Calculated properties

## beta-AuCd
LDA results
average volume per atom: 17.7 Å^3/atom
experimental value: volume 18.30 Å³/atom (diffraction)

## Hf3ZrO8 (Amm2)
r²SCAN results
average volume per atom: 11.1 Å^3/atom

## ScBiMn2O6 (R3)
PBE results
average volume per atom: 11.9 Å^3/atom

## Ba2MgIrO6 (Fm-3m)
PET-OMat-S (machine-learned potential) results
remark: not the ground state
average volume per atom: 13.7 Å^3/atom

## HfLi (P-6m2)
PBE results
average volume per atom: 20.7 Å^3/atom

## Pt2GeSi (Pmma)
PBEsol results
average volume per atom: 15.0 Å^3/atom

## MgLa2O4 (I4/mmm)
LAK results
average volume per atom: 13.9 Å^3/atom

## HfZrTi2O8 (C222), (100) plane strained biaxially by +1%
CHGNet 0.3.0 (machine-learned potential) results
average volume per atom: 13.2 Å^3/atom